Calculated properties

Q: What does HSEsol, of the electrons alone, at long wavelengths give for monoclinic CsZn2AlTe4 (#13)?
A: The birefringence is 0.354 and the refractive index is 2.186.

Experimentally, Al0.5In0.5P (alloy, F-43m) has a smallest direct gap of 2.69 eV (film, 5 K).
Q: What does r2SCAN meta-GGA give for CuPt-ordered InAlP2 (R3m)?
A: The calculated band gap is 1.7 eV.

Q: What does r2SCAN+U give for rhombohedral CrRhF6 (#155)?
A: The shear modulus is 43 GPa and the Young's modulus is 103 GPa.

Task: estimate the r2SCAN meta-GGA result for the (11-20) surface of CuPt-ordered Ga2AsP (R3m).
Answer: surface energy 0.8 J/m²

Q: What does r2SCAN meta-GGA give for trigonal GaAl3As4 (11-20) (#156)?
A: The surface energy is 0.7 J/m².

Experiment gives FeAlO3 (Pna21) a volume of 9.85 Å³/atom (298 K, diffraction).
Task: estimate the r2SCAN+U result for rhombohedral FeAlO3 (#161).
Answer: volume 9 Å³ per atom

Experiment gives SnSe (Pnma) a density of 6.179 g/cm³ and a cohesive energy of 619 kJ/mol (heats of formation).
Task: estimate the r2SCAN meta-GGA result for cubic tin selenide (#198).
Answer: density 5.73 g/cm³, energy above competing phases 22 meV/atom and cohesive energy 3.33 eV/atom

Q: What does r2SCAN+rVV10 give for orthorhombic InGeSiP (#26)?
A: The lowest optical vibration at Γ is 56 cm⁻¹, the highest vibration at Γ, with the longitudinal shift is 479 cm⁻¹ and the polar coupling factor 1/ε∞ − 1/ε0 is 0.0096.

Task: estimate the HSEsol result for rhombohedral RbMg3AuTe4 (#166).
Answer: electronic permittivity 5.04, lowest optical vibration at Γ 28 cm⁻¹ and highest vibration at Γ, with the longitudinal shift 286 cm⁻¹

Task: estimate the HSE06 hybrid DFT result for orthorhombic LaZnAlP2O (#31).
Answer: lattice thermal conductivity along a at 300 K by the Boltzmann equation in HSE06 5.03 W/(m K), lattice thermal conductivity along b at 300 K by the Boltzmann equation in HSE06 2.37 W/(m K), lattice thermal conductivity along c at 300 K by the Boltzmann equation in HSE06 2.97 W/(m K), free path beyond which half of the heat is carried at 300 K by the Boltzmann equation in HSE06 35.5 nm, mean lattice thermal conductivity with one isotope of each element at 300 K by the Boltzmann equation in HSE06 3.47 W/(m K) and share of the heat-carrying phonons' scattering that is by four-phonon collisions at 300 K by the Boltzmann equation in HSE06 10.1 %

Q: What does r2SCAN meta-GGA give for orthorhombic Mo3O7F2 (#38)?
A: The formation energy is -2.3 eV per atom.

Task: estimate the r2SCAN+U result for monoclinic CuPtO3 (#12).
Answer: volume 11 Å³ per atom